With Tersoff (force field), we obtain for wurtzite GaN (space group P63mc) (at 2.5 GPa) a lowest ω_opt(Γ) (< 0 if imaginary) of 153.1 cm^-1. As measured, In (I4/mmm) at ambient pressure has a volume of 26.14 Å³/atom (diffraction). With PET-OMAD-S (machine-learned potential), we obtain for indium metal (space group Im-3m) (at 1 GPa) an atomic volume of 25 Å^3/atom. With PBE+D3(BJ), we obtain for GaTlSSe (space group P3m1) (+2.25% biaxial strain in the (0001) plane) an out-of-plane strain normal to (0001) of -1.609 %. With r²SCAN, we obtain for LaRbS2 (space group R-3m) (-2.4% biaxial strain in the (10-10) plane) a static dielectric constant ε_0 of 11. With PBE, we obtain for ordered Hg0.5Mg0.5S (space group P3m1) (remark: doubtful) a direction-averaged optical dielectric constant of 6.596. Calculations on AlGa3N2As2 (space group P3m1) with TPSS yield an electronic density of states near the Fermi level (within about 0.2 eV) of 0.123 states/eV per atom. Calculations on a 2D form of Ga3P3H2 with PBE (remark: doubtful) yield an electron affinity of 2.1 eV. With PBEsol, we obtain for Ba2FeTaO6 (space group P4/mmm) (on the lattice of Ba2ScTaO6) an avg. NN distance r_NN of 2.164 angstrom and a mean distance between the iron site and the 6 closest atoms of 2.087 angstrom. Calculations on PbSi3C2Ge2 (space group P3m1) (at 4 GPa) with rev-vdW-DF2 yield a lattice parameter a of 3.151 angstrom, a c of 14.74 angstrom, a crystal density of 6.033 g/cm^3, an avg. NN distance r_NN of 2.146 angstrom, a shortest Pb nearest-neighbour distance of 2.429 angstrom and a first-shell Pb bond distance (max.) of 2.429 angstrom. Calculations on ordered ZnS0.75Te0.25 (space group Cm) with Stillinger-Weber (force field) (remark: without LO-TO splitting) yield an ω_max(Γ) of 442 cm^-1. Calculations on AlBiZnS4 (space group I-4) with PET-MAD-S 1.6+D3(BJ) (machine-learned potential) yield a lowest ω_opt(Γ) (< 0 if imaginary) of 62.91 cm^-1. Calculations on a 2D form of ordered W0.5Mo0.5Se2 (+1% biaxial strain in its plane) with HSE06@PBE yield an ionization potential (IP) of 5.4 eV.